[DFT-r2SCAN] MgGeN2(110) surface in I-42d, 8.3 Å film: calculated band gap = 2.21 eV [measured: MgGeN2 (Pna21): band gap 4.28 eV (film, optical transmittance)]
[DFT-r2SCAN] ordered Sc0.5Al0.5N in C2/m, P substitutional on N (site 1 of 4), 1 in 16: substitution energy = 4.26 eV
[DFT-r2SCAN] SnAuAgBaSe4 in C2, neutral Sn vacancy defect, 32-atom cell: mean outward shift of the defect site's first shell of neighbours = -0.103 Å, largest shift of a host atom = 0.302 Å
[r²SCAN+rVV10] Bi2Au3Mg8 in Cmmm, neutral Au vacancy defect (12-fold site), 26-atom cell, from the pure elements: formation energy = 1.02 eV
[MACE-MPA-0 (machine-learned potential)] MgAlInSnO6 in R3: formation energy = -2.31 eV per atom
[optB86b-vdW] Pt3TiTe8 in P-3m1, neutral Ti antisite on the Pt site (site 1 of 2), 36-atom cell, from the pure elements (remark: doubtful: it includes the strain energy of another functional's geometry): formation energy = -0.22 eV
[DFT-HSE06] BiAu3Mg2 in P4/mmm (remark: doubtful: it includes the strain energy of another functional's geometry): formation energy = -0.36 eV per atom
[DFT-HSE06] CaZnTeO5 in C2/c, (010) surface, 9.2 Å film: calculated band gap = 3.35 eV
[DFT-PBEsol] La2YScO6 in P21/c: volume = 14.0 Å³ per atom
[SevenNet-l3i5 (machine-learned potential)] VLiF4(100) surface in Cmmm, 9.6 Å film: surface energy = 1.62 J/m²
[SOGGA] LiCo2Zr2 in Immm: density of states within about 0.4 eV of the Fermi level = 0.831 states/eV per atom
[DFT (LDA)] PtNiRh6 in Cmmm (remark: doubtful): net magnetic moment = 0.00 μB per atom
[DFT-HSE06] Al12Cr(001) surface in Im-3, 7.5 Å film: calculated band gap = 0.00 eV
[DFT-HSE06] Cu9LaSr2 in C2/m, Li substitutional on Cu (site 3 of 3), 1 in 27: density of states within about 0.4 eV of the Fermi level = 0.418 states/eV per atom
[DFT-r2SCAN] Pt2RhMg3(10-10) surface in P-3m1, 11.4 Å film: calculated band gap = 0.00 eV
[DFT-r2SCAN] Na2K3RbAs2(11-20) surface in P3m1, 10.6 Å film: ionization potential = 2.75 eV
[DFT-r2SCAN] AlAgY in P31m, neutral Al self-interstitial, 54-atom cell: largest shift of a host atom = 3.096 Å
[DFT-r2SCAN] V2Pt in Fmmm, (001) surface, 5.9 Å film: surface energy = 3.44 J/m²
[DFT-r2SCAN] V3Ti3C5N in P4/mmm, P substitutional on C (site 3 of 3), 1 in 20 (remark: doubtful): mean distance from the doped site to its 6 nearest neighbours = 2.269 Å
[DFT-r2SCAN] MnCu6O8 in I4/mmm, Al substitutional on Cu, 1 in 12: density of states within about 0.4 eV of the Fermi level = 0.217 states/eV per atom
[DFT-r2SCAN] Nb9SeS8 in Cc, middle pair: density of states within about 0.4 eV of the Fermi level = 0.588 states/eV per atom, interaction energy of the pair (negative for attraction) = 0.032 eV
[DFT-PBEsol] Ni5As in C2/m: density of states within about 0.4 eV of the Fermi level = 1.292 states/eV per atom
[DFT-r2SCAN] Ti3VPdSi3 in Pm: density of states within about 0.4 eV of the Fermi level = 0.843 states/eV per atom
[r²SCAN+D3(BJ)] BiTi in P4/nmm, nanosheet, 1 layer: formation energy = -0.12 eV per atom
[HISS+SOC] Mo3Nb2Ta(010) surface in Cmmm, 4.6 Å film: calculated band gap = 0.00 eV
[optB88-vdW] Mn2CoNi3Au2N in Fmm2 (remark: doubtful: it includes the strain energy of another functional's geometry): formation energy = -0.09 eV per atom
[DFT-r2SCAN] AlIn4As4Sb in I-4m2, neutral As self-interstitial, 30-atom cell, from the pure elements: formation energy = 2.59 eV
[HISS] In2AsSb in P4/nmm: density of states within about 0.4 eV of the Fermi level = 0.304 states/eV per atom
[DSH] wolframite-type TaScO4: calculated widest gap near the Fermi level = 7.013 eV, calculated gap between filled and empty levels = 7.013 eV
[PET-MAD-S 1.6 (machine-learned potential)] MgSrBaAs2(110) surface in Cmc21, 13.1 Å film: surface energy = 0.91 J/m²
[DFT (LDA)] In5ZnPd6(010) surface in C2/m, 13.7 Å film (remark: doubtful: the k-mesh, or the interpolation on it, may be too coarse): density of states within about 0.2 eV of the Fermi level = 0.406 states/eV per atom
[EAM (force field)] MoW3Ta3(11-20) surface in R3m, 6.8 Å film: surface energy = 2.29 J/m²